Simulation summary

We ran PBE on rock-salt rubidium chloride and found that its volume per atom is 38.2 Å³/atom. In experiments on RbCl (Fm-3m), the volume is 35.63 Å³/atom (diffraction).
We ran PET-MAD-S 1.6+D3(BJ) (machine-learned potential) on monoclinic AlGa3SbPAs2 in Pm, monoclinic (+1.5% biaxial strain in the (001) plane) and found that its volume per atom is 23.7 Å³/atom.
When orthorhombic ZnHgCdTe3 in Imm2, orthorhombic is calculated with GW (G0W0 from PBEsol), the theoretical minimum direct band gap is 0.851 eV.
We ran rSCAN on β-lithium aluminide (at 7.5 GPa) and found that its volume per atom is 14.2 Å³/atom.
We ran PET-OMat-S (machine-learned potential) on tetragonal Mn2Pt2Co3 in I4/mmm, tetragonal and found that its heat of formation is -0.05 eV atom⁻¹.
When monoclinic PtVTe4 in P2/m, monoclinic (+2.25% shear strain between [100] and [010]) is calculated with PBE+D3(BJ), the electronic DOS in a window of about ±0.2 eV centered on the Fermi energy is 0.586 states/eV per atom, the spin polarization near EF is 45.48 %, the maximum spin magnetic moment on a single atom is 1.612 Bohr magnetons, the energy difference ΔE with respect to the unstrained lattice is 1.149 meV per atom and the stress in shear is 0.681 GPa.
When rhombohedral Al2Hf5C3 in R-3m, rhombohedral (-2.4% biaxial strain in the (0001) plane) is calculated with PBE, the cell parameter a is 3.205 angstrom, the lattice parameter c is 51.74 angstrom, the density is 10.63 g cm⁻³, the nearest-neighbor distance averaged over all atoms is 2.389 angstrom, the shortest center-to-vertex distance in the C coordination polyhedron is 2.207 angstrom and the distance from C to its farthest first-shell neighbor is 2.320 angstrom.
We ran PBE on tetragonal HgBeS2 in P4/mmm, tetragonal and found that its heat of formation is 0.07 eV atom⁻¹.
We ran HSE06@PBE on argutite (germanium dioxide) (+1.12% shear strain between [110] and [001]) and found that its theoretical band gap is 3.43 eV. Experimentally, unstrained GeO2 (rutile, P42/mnm) has a band gap of 4.68 eV.
When trigonal ZnCdSe2 in P3m1, trigonal is calculated with PBEsol (remark: without LO-TO splitting), the ω_max(Γ) is 209 cm^-1.
We ran HSE06@PBE on monoclinic AsB3O6 in C2, monoclinic (+3% uniaxial strain along [001]) and found that its theoretical band gap is 5.94 eV.
We ran PBEsol on kesterite copper zinc germanium selenide (-3% uniaxial strain along [110], other dimensions held) and found that its energy difference ΔE with respect to the unstrained lattice is 7.473 meV per atom and its tension-positive uniaxial stress is -3.696 GPa.
When YSc2InN4 in R-3m (-3.6% uniaxial strain along [0001]) is calculated with PBEsol, the static relative permittivity is 46.8.
We ran PBE+D3(BJ) on trigonal Al4Se3S in P3m1, trigonal and found that its density is 3.296 g cm⁻³, its nearest-neighbor distance averaged over all atoms is 2.420 angstrom, its cell parameter a is 3.687 angstrom and its average Al-site bond length (4 nearest neighbors) is 2.456 angstrom.
When cubic barium cerate is calculated with r2SCAN, the cell parameter a is 4.441 angstrom, the density is 6.168 g cm⁻³ and the nearest-neighbor distance averaged over all atoms is 2.405 angstrom. As measured, BaCeO3 (tetragonal perovskite) has a density of 6.363 g/cm³ (theoretical density).
When monoclinic Ti3Si3S2O2 in C2, monoclinic is calculated with PBE, the heat of formation is -1.04 eV atom⁻¹.
We ran PBE on hexagonal PdIrMn6 in P-6m2, hexagonal (-1.6% uniaxial strain along [0001]) and found that its mean ε_trans is 0.425 %.
When rhombohedral VNb2TaN4 in R3m, rhombohedral is calculated with LAK, the electronic DOS in a window of about ±0.2 eV centered on the Fermi energy is 0.579 states/eV per atom.
When hexagonal AgNa5Te3 in P-62m, hexagonal is calculated with PBEsol, the CBM effective mass is 0.17 m0.
When Ti2CO2 in I-4m2 (on the lattice of Ge2CO2) is calculated with LDA, the theoretical band gap is 0.93 eV.
When Cs2Sn2Cl3Br3 in P4mm is calculated with PET-OMat-S (machine-learned potential), the volume per atom is 38.7 Å³/atom.
When PbMgSSe in Pmm2 is calculated with PBEsol (remark: doubtful: the gap is so narrow that the bands may be crossed or inverted), the theoretical band gap is 0.11 eV.
When hexagonal CuTi in P-6m2, hexagonal (at 7.5 GPa) is calculated with PBEsol, the electronic DOS in a window of about ±0.2 eV centered on the Fermi energy is 0.973 states/eV per atom and the average vF is 3.142 10⁵ m/s.
When tetragonal SnZrSr2O6 in I4/m, tetragonal (+0.75% biaxial strain in the (001) plane) is calculated with r2SCAN, the CBM effective mass is 0.53 m0.
When orthorhombic Al8CuCo6Pt in Pmmm, orthorhombic is calculated with SevenNet-l3i5 (machine-learned potential), the heat of formation is -0.65 eV atom⁻¹.
We ran PBEsol on tetragonal Ge2HfTiO6 in I4mm, tetragonal and found that its volume per atom is 12.8 Å³/atom.
When a two-dimensional (2D) nanosheet of PtZrSe3Te is calculated with PBEsol, the nearest-neighbor distance averaged over all atoms is 2.569 angstrom, the height difference Δz between the highest and lowest atoms is 3.501 angstrom, the cell parameter a is 3.726 angstrom, the lattice parameter b is 6.179 angstrom and the average Pt-site bond length (6 nearest neighbors) is 2.579 angstrom.
We ran r2SCAN on cubic CoTi in Pm-3m, cubic (at 4 GPa) (remark: doubtful) and found that its electronic DOS in a window of about ±0.2 eV centered on the Fermi energy is 0.624 states/eV per atom, its spin polarization near EF is 66.40 % and its maximum spin magnetic moment on a single atom is 1.331 Bohr magnetons.
When tetragonal scandium niobate in P-4m2, tetragonal is calculated with GW (G0W0 from PBE), the theoretical minimum direct band gap is 3.354 eV. Measurements on ScNbO4 (P2/c) find an optical gap of 4.8 eV (from a fit with excitons, not a Tauc plot, at room temperature, by diffuse reflectance, on a powder).
When orthorhombic HgMgH3F in Amm2, orthorhombic (at 4 GPa) is calculated with HSEsol, the theoretical band gap is 1.06 eV.
When GeSc2TeS3 in Imm2 (+1.2% biaxial strain in the (001) plane) is calculated with LDA, the volume per atom is 21.6 Å³/atom.
We ran PBEsol on cubic Al4PbMgO8 in F-43m, cubic and found that its bulk elastic modulus is 171 GPa.